DFT results

Q: What does PET-OMAD-S (machine-learned potential) give for orthorhombic gallium aluminum antimonide (Ga₂AlSb₃) (Pmm2, #25)?
A: The volume is 28.7 Å³ per atom.

Task: estimate the HSEsol result for orthorhombic ordered RbI₀.₅Cl₀.₅ (Amm2, #38).
Answer: volume 41.6 Å³ per atom

Task: estimate the PET-OMAD-S (machine-learned potential) result for GaO (Imm2).
Answer: volume 15.4 Å³ per atom

Task: estimate the HSE result for hexagonal lanthanum nickel germanide (La₂Ni₃Ge) (P-6m2, #187).
Answer: volume 20.1 Å³ per atom

Task: estimate the optB88-vdW result for tetragonal germanium ditelluride (I-42d, #122).
Answer: volume 33.9 Å³ per atom

Q: What does r²SCAN give for LuSbO4 (C2/m)?
A: The volume is 14.8 Å³ per atom.

Q: What does r²SCAN give for triclinic KICl (P1, #1)?
A: The volume is 41.0 Å³ per atom.

Task: estimate the MS-PBEl result for Ca2Cu2AsSb (P-6m2).
Answer: volume 22.1 Å³ per atom

Q: What does HSE give for trigonal InAlBSb₃ (P3m1, #156)?
A: The volume is 27.2 Å³ per atom.

Q: What does OFR2 give for hexagonal scandium nitride (Sc₂N) (P6₃mc, #186) (biaxial ε∥ = +1.2%, (11-20) plane)?
A: The volume is 16.1 Å³ per atom.

Task: estimate the r²SCAN result for Sr2GeO4 (P21/m) (at 6 GPa).
Answer: volume 14.4 Å³ per atom

Q: What does mBEEF give for rhombohedral Ba₂SbBr (R-3m, #166)?
A: The volume is 43.8 Å³ per atom.

Q: What does SevenNet-0 (machine-learned potential) give for tetragonal TiMo₇ intermetallic (P4/mmm, #123)?
A: The volume is 15.9 Å³ per atom.

Q: What does MACE-MPA-0 (machine-learned potential) give for EuOCl (R-3m)?
A: The volume is 21.7 Å³ per atom.
In the lab, EuOCl (P4/nmm) shows a volume of 17.54 Å³/atom (diffraction).

Q: What does GGA-PBEsol give for tetragonal YRhBC (P4/nmm, #129)?
A: The volume is 12.9 Å³ per atom.

Task: estimate the PET-MAD-S 1.6 (machine-learned potential) result for rhombohedral Pd₂Zn₃ intermetallic (R-3m, #166).
Answer: volume 14.1 Å³ per atom

Task: estimate the AM05 result for orthorhombic cesium magnesium silver sulfide (CsMgAgS₂) (Cmme, #67) (biaxial ε∥ = -1.5%, (010) plane).
Answer: volume 26.7 Å³ per atom

Q: What does GGA-PBEsol give for tetragonal SrCaLa₄In₂N₂ (I4/mmm, #139)?
A: The volume is 25.8 Å³ per atom.

Task: estimate the GGA-PBEsol result for monoclinic calcium magnesium selenide (CaMg₅Se₆) (Cm, #8).
Answer: volume 27.4 Å³ per atom

Task: estimate the TM result for V4Mo (R-3m) (at 16 GPa).
Answer: volume 12.9 Å³ per atom

Task: estimate the r²SCAN result for Pd6GeSi2 (P-62m).
Answer: volume 14.5 Å³ per atom

Q: What does r2SCAN+D3(BJ)-ATM give for rhombohedral Sr₃VPO₈ (R3m, #160) (at 5 gigapascals)?
A: The volume is 12.7 Å³ per atom.

Task: estimate the r2SCAN+D3(BJ) result for monoclinic BiSbSeTe₂ (P2/m, #10) (under uniaxial strain of -1.5% in the [010] direction).
Answer: volume 31.8 Å³ per atom

Q: What does r2SCAN+SOC give for tetragonal CuPt₃ intermetallic (P4/mmm, #123)?
A: The volume is 14.4 Å³ per atom.